When CdSn (Pm-3m) (on the lattice of InSn) is calculated with HSE03, the computed band gap is 0.0 eV.

We ran HSE on LaPt2CuSi2 (P-3m1) and found that its computed band gap is 0.0 eV.

When CoNiCuAl2 (P3m1) (+1.5% [0001]/[1-100] shear strain) is calculated with GGA-PBEsol, the density of states within about 0.2 eV of the Fermi level is 0.571 states/eV per atom, the energy relative to the unstrained cell is 0.451 meV/atom and the shear stress is 0.746 GPa.

When Ga3PSb2 (P3m1) (+3% shear strain between [0001] and [11-20]) is calculated with r²SCAN, the mean distance to the nearest neighbour is 2.498 Å, the shortest distance from P to its first shell of neighbours is 2.361 Å and the longest distance from P to its first shell of neighbours is 2.523 Å.

We ran HSE12 on Zr3ON (R32) and found that its density of states within about 0.2 eV of the Fermi level is 0.297 states/eV per atom.

We ran r2SCANh on NaAsS2 (R-3m) (keeping the NaAsSe2 lattice) and found that its computed smallest direct gap is 2.282 eV. In experiments on unstrained NaAsS2 (P21/c), the band gap is 2.23 eV.

We ran PET-OMat-S+D3(BJ) (machine-learned potential) on HgMg3Se3Te (P3m1) (ε_biax = +2.4% in the (11-20) plane, all other strains zero) (remark: without LO-TO splitting) and found that its highest zone-center phonon frequency is 283 cm⁻¹.

When NiCd2Zn3O6 (R3) is calculated with r²SCAN, the formation energy is -1.3 eV per atom.

We ran PET-OMAD-S (machine-learned potential) on ordered SnTe0.5S1.5 (R-3m) and found that its formation energy is -0.3 eV per atom.

When TaVTi4Ga2 (I4/mmm) (+1% biaxial strain parallel to (001)) is calculated with v2-sregTM, the net magnetic moment is 0.2 μB per atom.

We ran GGA-PBEsol on TaNbPdNi (P4mm) and found that its volume is 15 Å³ per atom.

We ran r2SCAN+SOC on NbSi4C5 (P3m1) and found that its formation energy is -0.2 eV per atom.

We ran r²SCAN on KZnSH (R-3m) and found that its mean electron effective mass is 0.27 electron masses.

When Cd2Zn2STe3 (P3m1) is calculated with HSE, the computed smallest direct gap is 0.909 eV.

We ran BLYP on Cs3Ag3P2 (R-3m) (remark: doubtful: it relaxed to a cell whose proportions differ from the given one's by over 8%) and found that its computed smallest direct gap is 1.494 eV.

When SnCdHgZnS4 (Pm) is calculated with evGW@r2SCAN, the computed band gap is 2.7 eV.

We ran LDA on thortveitite-type Cd2V2O7 and found that its volume is 13 Å³ per atom. Measurements on Cd2V2O7 (P-1) find a volume of 12.79 Å³/atom (296 K, diffraction).

When RbZnSb (P-6m2) is calculated with PET-OMat-S (machine-learned potential), the formation energy is -0.4 eV per atom.

We ran GGA-PBEsol on AgZnInS3 (Cm) and found that its shear modulus (Hill average) is 20.94 GPa, its Young's modulus (Hill average) is 56.94 GPa, its Poisson's ratio (Hill average) is 0.359, its longitudinal speed of sound in a polycrystal is 4.461 km/s and its transverse speed of sound in a polycrystal is 2.091 km/s.

We ran r2SCAN+D4 on CdLuNO (Pmma) and found that its hole mass (harmonic mean over directions) is 0.693 m_e.

When CrSi (P213) is calculated with HSE, the density of states within about 0.2 eV of the Fermi level is 0.508 states/eV per atom.

We ran rVV10 on HfZrSe2Te2 (P3m1) and found that its density of states within about 0.2 eV of the Fermi level is 0.201 states/eV per atom, its shear modulus (Hill average) is 19.23 GPa, its Young's modulus (Hill average) is 47.87 GPa, its elastic constant C11 is 83.00 GPa, its elastic constant C12 is 18.98 GPa and its elastic constant C13 is 13.42 GPa.

We ran revTPSS on Cd4SnSb (P4/mmm) and found that its volume is 27 Å³ per atom.

We ran GAM on CrRh2Pt (C2/m) (remark: doubtful) and found that its volume is 15 Å³ per atom.

We ran MGGAC on CaMgSn2O6 (Imm2) and found that its computed band gap is 3.1 eV.

When ordered Si1.5Ge0.5C (Cm) is calculated with optPBE-vdW, the density of states within about 0.4 eV of the Fermi level is 0.148 states/eV per atom.

We ran PET-OMAD-S (machine-learned potential) on Zr2AlC (C2/m) and found that its volume is 17 Å³ per atom.

When wurtzite MgSe (P63mc) (under uniaxial strain of +2.25% in the [1-100] direction) is calculated with PBEsol on HSE06 bands + SOC, the electron mobility at 300 K (mean over directions) is 287.7 cm²/(V s), the electron mobility at 300 K (along the stress) is 303.9 cm²/(V s), the electron mobility at 300 K (across the stress, on average) is 279.6 cm²/(V s), the hole mobility at 300 K (mean over directions) is 23.35 cm²/(V s), the hole mobility at 300 K (along the stress) is 11.54 cm²/(V s) and the hole mobility at 300 K (across the stress, on average) is 29.25 cm²/(V s).

When Nb2WTaC4 (Cm) is calculated with r²SCAN, the volume is 11 Å³ per atom.

We ran GGA-PBEsol on CdGa2SnAs4 (I-42m) and found that its formation energy is -0.2 eV per atom.

When As2Se3 (P-3m1) (at 1 GPa) is calculated with HSE12s, the computed band gap is 0.9 eV. Experiment gives As2Se3 (amorphous) at ambient pressure an optical gap of 1.76 eV (Tauc plot).

We ran GGA-PBEsol on NaInO2 (R-3m) (remark: without LO-TO splitting) and found that its highest zone-center phonon frequency is 474 cm⁻¹.